ZrCoNi<sub>4</sub> in F-43m, no. 216, at p = 2.5 GPa by PET-OMat-S (machine-learned potential) → atomic volume 12 A^3/atom
LiIrO<sub>2</sub> in R-3m, no. 166 by PBEsol → hole effective mass m<sub>h</sub>* harmonically averaged over directions 1.922 m₀, G<sub>VRH</sub> 33.04 GPa, polycrystalline Young's modulus (Hill) 91.06 GPa, C11 273.3 GPa, C12 133.7 GPa
CuPtCd<sub>4</sub> in P4/mmm, no. 123 by r2SCAN → atomic volume 21 A^3/atom
InGaZnO4 in R3m, -3% uniaxial strain along [11-20] by PBEsol → lowest Γ-point phonon frequency excluding acoustic modes (imaginary reported as negative) 83.67 cm-1
Cd<sub>4</sub>Mg<sub>2</sub>STe<sub>5</sub> in P3m1, no. 156 by PBEsol (remark: doubtful) → orientationally averaged electronic relative permittivity ε<sub>r</sub>,∞ 7.441, n<sub>∞</sub> (orientational average) 2.728
Zn<sub>3</sub>SSe<sub>2</sub> in P3m1, no. 156 by PBEsol (remark: without LO-TO splitting) → highest Γ-point phonon frequency 328 cm-1
chalcopyrite MgSnP<sub>2</sub> by PET-OMAD-S (machine-learned potential) → G<sub>VRH</sub> 25.72 GPa, polycrystalline Young's modulus (Hill) 67.24 GPa, C11 79.82 GPa, C12 45.91 GPa, C13 48.21 GPa, C33 79.01 GPa
ordered InSb<sub>0.75</sub>P<sub>0.25</sub> in Cm, no. 8, -1% strain applied along the [001] axis by PBEsol → lowest Γ-point phonon frequency excluding acoustic modes (imaginary reported as negative) 26.20 cm-1
CuIn2AsTe2 in I-4m2 by PBEsol (remark: without LO-TO splitting) → highest Γ-point phonon frequency 209 cm-1
Al<sub>2</sub>Te<sub>3</sub> in Cc, no. 9 by HSE06 → theoretical minimum direct energy gap 2.324 eV; vs measured: Al2Te3 (hexagonal, P63mc): band gap 2.2 eV
Mo<sub>3</sub>S<sub>5</sub>Se in R3, no. 146 by rVV10 (remark: without LO-TO splitting) → highest Γ-point phonon frequency 438 cm-1
cubic TiC, -0.75% strain applied along the [001] axis by GFN1-xTB (tight binding) → lowest Γ-point phonon frequency excluding acoustic modes (imaginary reported as negative) 372.6 cm-1
CsMg<sub>4</sub>As<sub>3</sub> in P4/mmm, no. 123 by PET-OMAD-S (machine-learned potential) → compression modulus 28 GPa
MgCu<sub>2</sub>SnSe<sub>4</sub> in P-42m, no. 111 by LDA (remark: without LO-TO splitting) → highest Γ-point phonon frequency 316 cm-1
LuPd2Ga2 in I4/mmm by r2SCAN → ρ<sub>0λ</sub> along c 12.71 10⁻¹⁶ Ω m²
SrCaPCl in P3m1, no. 156 by PET-OMAD-S+D3(BJ) (machine-learned potential) → lowest Γ-point phonon frequency excluding acoustic modes (imaginary reported as negative) 106.0 cm-1, isotropic average of the lattice thermal conductivity tensor at 300 K 5.197 W/(m·K), lattice contribution to the thermal conductivity normal to the c axis at 300 K 6.599 W/(m·K), c-axis κ<sub>lat</sub> at 300 K 2.393 W/(m·K), isotropic average of the lattice thermal conductivity tensor at 300 K in the absence of isotopic disorder 5.245 W/(m·K)
Mg2SnGeN4 in Pmn21, -0.5% uniaxial strain along [100] by r2SCAN → static dielectric constant ε<sub>0</sub> 9
NbMoPd in P4/nmm, -1% biaxial strain in the (001) plane by r2SCAN → a 3.208 Å, unit cell dimension c 9.358 Å, volumetric mass density 10.19 g/cm³, mean nearest-neighbour distance 2.692 Å, shortest Pd–X distance (X in the first shell) 2.678 Å, longest Pd bond length in the first coordination shell 3.208 Å
Mg<sub>6</sub>PbO<sub>8</sub> in Fm-3m, no. 225 by r2SCAN → atomic volume 11 A^3/atom
Cu<sub>2</sub>VTe<sub>2</sub>S<sub>2</sub> in Cmm2, no. 35 by r2SCAN → density of states N(E) averaged over approximately E<sub>F</sub> ± 0.4 eV 0.478 states/eV per atom
β-Ga<sub>2</sub>Se<sub>3</sub>, under biaxial strain of -0.8% in the (001) plane by PBEsol (remark: doubtful) → static dielectric constant ε<sub>0</sub> 12
magnesite (MgCO<sub>3</sub>) by r2SCAN → C33 162.8 GPa, C44 61.10 GPa, Poisson's ratio (Hill) 0.245, longitudinal sound velocity v<sub>l</sub> (polycrystalline) 8.489 km/s, aggregate shear-wave velocity V<sub>S</sub> 4.930 km/s, Θ<sub>D</sub> (elastic) 776.4 K; vs measured: C33 157 GPa (Brillouin scattering), C44 54.8 GPa (magnesite, 298 K), Poisson's ratio 0.25, longitudinal speed of sound 8.241 km/s (calcite type, 298 K, Hill average from measured single-crystal stiffnesses, ultrasonic pulse), transverse speed of sound 4.75 km/s (magnesite), Debye temperature 746.8 K (single crystal, 298 K, from elastic constants, Hill average from single-crystal elastic constants, ultrasonic pulse)
ordered ZnS<sub>0.2</sub>Te<sub>0.8</sub> in R3m, no. 160 by LDA → hole effective mass m<sub>h</sub>* harmonically averaged over directions 0.194 m₀
Y2HfGa5 in I4mm by PET-OMat-S (machine-learned potential) → compression modulus 77 GPa